Calculations on Tl2BeGeS4 (I-4, No. 82) with DFT (r2SCAN) yield a V/N of 23.4 Å3/atom.
With DFT (r2SCAN), we obtain for LaAlO3 (P-1, No. 2) a V/N of 13.9 Å3/atom. When LaAlO3 (Pm-3m) is measured, the volume is 11.08 Å³/atom (diffraction).
Calculations on Ti2PdAu2 (C2/m) with DFT (r2SCAN) yield a V/N of 16.4 Å3/atom.
With DFT (r2SCAN), we obtain for Sr3Ir2Ge3 (Cmcm, No. 63) a V/N of 23.9 Å3/atom.
With r²SCAN+U, we obtain for BaCuBe2F8 (C2/m, No. 12) a V/N of 13.3 Å3/atom.
With DFT (r2SCAN), we obtain for SrCuScSe3 (Cmcm) a V/N of 22.7 Å3/atom.
Calculations on CsCeCoS3 (Cmcm) with r²SCAN+rVV10 yield a V/N of 27.2 Å3/atom.
With DFT (r2SCAN), we obtain for Cs2PrNpO6 (Fm-3m, No. 225) a V/N of 17.8 Å3/atom.
Calculations on Zr2BeP (P21/m, No. 11) with DFT (r2SCAN) yield a V/N of 16.1 Å3/atom.
Calculations on Cu2PdF8 (P21/c, No. 14) with DFT (r2SCAN) yield a V/N of 12.5 Å3/atom.
With DFT (r2SCAN), we obtain for Y2HfAu6 (C2/m) a V/N of 20.3 Å3/atom.
With r²SCAN+rVV10, we obtain for C12H8Br2N4Ni (P-1) a V/N of 12.1 Å3/atom.
With r²SCAN+rVV10, we obtain for In6SnBi2 (C2/m, No. 12) a V/N of 28.2 Å3/atom.
Calculations on Nb2V2Mo3 (C2/m) with DFT (r2SCAN) yield a V/N of 15.6 Å3/atom.
With r²SCAN+rVV10, we obtain for Li2Tl2GeTe4 (Fmm2) a V/N of 29.0 Å3/atom.
With DFT (r2SCAN), we obtain for ZrMnIr2 (P4/mmm, No. 123) a V/N of 15.8 Å3/atom.
With DFT (r2SCAN), we obtain for Nb6RhSb (Pm-3, No. 200) a V/N of 17.8 Å3/atom.
Calculations on Ni7Ge4 (P-6m2, No. 187) with DFT (r2SCAN) yield a V/N of 12.1 Å3/atom.
Calculations on Rb3NaCr2O8 (P-3m1, No. 164) with DFT (r2SCAN) yield a V/N of 17.0 Å3/atom.
Calculations on LiScIrSb (F-43m, No. 216) with DFT (r2SCAN) yield a V/N of 16.5 Å3/atom.
With r²SCAN+rVV10, we obtain for BaGeP (P21/m, No. 11) a V/N of 29.6 Å3/atom.
Calculations on LaScIn2 (Fm-3m, No. 225) with DFT (r2SCAN) yield a V/N of 26.8 Å3/atom.
Calculations on TlMnGaF6 (P312, No. 149) with r²SCAN+U yield a V/N of 16.8 Å3/atom.
With DFT (r2SCAN), we obtain for Y6Si2Bi (Immm, No. 71) a V/N of 26.8 Å3/atom.
Calculations on Fr2RbAlCl6 (Fm-3m, No. 225) with r²SCAN+rVV10 yield a V/N of 31.3 Å3/atom.
With DFT (r2SCAN), we obtain for ScCoPdAl (F-43m, No. 216) a V/N of 14.9 Å3/atom.
With r²SCAN+rVV10, we obtain for C16H13BrN2O2 (P-1) a V/N of 10.0 Å3/atom.
Calculations on C20H24N2O14Rb2 (P-1, No. 2) with r²SCAN+rVV10 yield a V/N of 9.6 Å3/atom.
With r²SCAN+U, we obtain for SrFeTeO6 (C2) a V/N of 13.7 Å3/atom.
Calculations on RbZnIn2Br5 (I4/mcm, No. 140) with r²SCAN+rVV10 yield a V/N of 31.0 Å3/atom.
With DFT (r2SCAN), we obtain for AgGa2Al (R3m, No. 160) a V/N of 16.9 Å3/atom.
With DFT (r2SCAN), we obtain for FeCo4Al3 (P4/mmm, No. 123) a V/N of 11.4 Å3/atom.